Simulation summary

compound; space group; case; functional; remark; result; observed
ordered InAs₀.₂₅Sb₀.₇₅; P4̄m2; at 2 gigapascals; PBE; -; lowest zone-center optical phonon frequency (negative if imaginary) 34.57 cm⁻¹; -
2H-WSe₂; -; -; r2SCAN+rVV10; without LO-TO splitting; top zone-centre optical mode 309 cm⁻¹; highest zone-centre phonon = 310 cm⁻¹ (resonant Raman scattering)
Li₂CoSe₂; P4̄m2; -; PBEsol; not the ground state; net magnetic moment μ 0.52 Bohr magnetons per atom; -
IrNi3Si4; Pm; -; MS2; -; calculated energy gap 0.00 eV; -